We ran r²SCAN on Mg$_2$Ru$_5$Sn$_2$Sb (space group C2/m, #12) and found that its ΔH$_f$ is -0.2 eV per atom.
When Sr2Ag(BO3)2 (space group C2/m) is calculated with r²SCAN, the ΔH$_f$ is -2.5 eV per atom.
When PSF3 (space group Pnma) is calculated with r²SCAN+D4, the ΔH$_f$ is -2.1 eV per atom.
When tin disulfide (space group I$\bar{4}$2d, #122) (non-spin-polarized) is calculated with GGA-PBE, the ΔH$_f$ is -0.3 eV per atom. Measurements on SnS2 (P-3m1) find a formation enthalpy of -150 kJ/mol (298 K, thermochemical tables).
We ran r²SCAN on Si3ON3H (space group Cc) and found that its ΔH$_f$ is -1.4 eV per atom.
We ran r²SCAN on LuCoIn$_5$ (space group P4/mmm, #123) and found that its ΔH$_f$ is -0.2 eV per atom.
We ran r²SCAN on ordered Rb$_{0.5}$K$_{0.5}$TcCl$_3$ (space group Fm$\bar{3}$m, #225) and found that its ΔH$_f$ is -1.2 eV per atom.
When LiOsSi (space group P4/nmm, #129) is calculated with r²SCAN, the ΔH$_f$ is -0.2 eV per atom.
When ScTaPd2Sn2 (space group I-42d) is calculated with r²SCAN, the ΔH$_f$ is -0.6 eV per atom.
We ran r²SCAN+rVV10 on AlSbO$_3$ (space group R$\bar{3}$, #148) and found that its ΔH$_f$ is -2.4 eV per atom.
When ReFeB (space group Pnma, #62) is calculated with r²SCAN, the ΔH$_f$ is -0.2 eV per atom.
We ran r²SCAN+U on Pb$_8$BeMn$_8$O$_{11}$(BO$_3$)$_7$ (space group P1, #1) and found that its ΔH$_f$ is -2.1 eV per atom.
When Lu$_3$GeO$_5$N (space group Cmc2$_1$, #36) is calculated with GGA-PBE, the ΔH$_f$ is -2.7 eV per atom.
We ran GGA-PBE on Mo(OH)$_3$ (space group P1, #1) and found that its ΔH$_f$ is -1.2 eV per atom.
When La$_2$PdSe$_4$ (space group P4/mmm, #123) is calculated with r²SCAN+rVV10, the ΔH$_f$ is -1.7 eV per atom.
We ran HSE on LaLuO3 (space group R-3c) and found that its ΔH$_f$ is -3.5 eV per atom.
We ran r²SCAN on BaMgGe (space group P-6m2) and found that its ΔH$_f$ is -0.5 eV per atom.
When Ta$_9$Os$_9$Rh$_2$ (space group I4/m, #87) is calculated with GGA-PBE, the ΔH$_f$ is -0.3 eV per atom.
When lithium aluminate (space group Pna2$_1$, #33) is calculated with r²SCAN+rVV10, the ΔH$_f$ is -3.0 eV per atom. Experimentally, LiAlO2 (γ, P41212) has a formation enthalpy of -1188.7 kJ/mol (298.15 K, solution calorimetry).
When Sr$_2$Os$_3$Si$_3$ (space group P4/nmm, #129) is calculated with r²SCAN, the ΔH$_f$ is -0.5 eV per atom.
When MoReN2F4 (space group Imm2) is calculated with r²SCAN+U, the ΔH$_f$ is -1.6 eV per atom.
We ran r²SCAN+rVV10 on LiMg$_2$InTe$_4$ (space group I$\bar{4}$, #82) and found that its ΔH$_f$ is -0.9 eV per atom.
We ran r²SCAN+rVV10 on SrP$_2$O$_4$F$_4$ (space group C2/c, #15) and found that its ΔH$_f$ is -2.9 eV per atom.
We ran r²SCAN+rVV10 on CsRbF2 (space group P4/mmm) and found that its ΔH$_f$ is -2.9 eV per atom.
We ran r²SCAN+rVV10 on MnThTe$_3$ (space group Cmcm, #63) and found that its ΔH$_f$ is -1.1 eV per atom.
When NaAuSn (space group Pnma, #62) is calculated with GGA-PBE, the ΔH$_f$ is -0.4 eV per atom.
When Ca$_2$Cu$_3$O$_4$Cl$_2$ (space group I4/mmm, #139) is calculated with r²SCAN, the ΔH$_f$ is -1.7 eV per atom.
We ran r²SCAN+U on Li2FeO3 (space group C2/c) and found that its ΔH$_f$ is -1.9 eV per atom.
We ran r²SCAN on Y$_2$ZrO$_5$ (space group I$\bar{4}$m2, #119) and found that its ΔH$_f$ is -3.7 eV per atom.
When Ac$_2$NiMnO$_6$ (space group Fm$\bar{3}$m, #225) is calculated with r²SCAN+U, the ΔH$_f$ is -2.8 eV per atom.
We ran r²SCAN on barium hexafluorozirconate (space group Fm$\bar{3}$m, #225) and found that its ΔH$_f$ is -4.1 eV per atom.
We ran r²SCAN on LaClF$_2$ (space group Cmcm, #63) and found that its ΔH$_f$ is -3.9 eV per atom.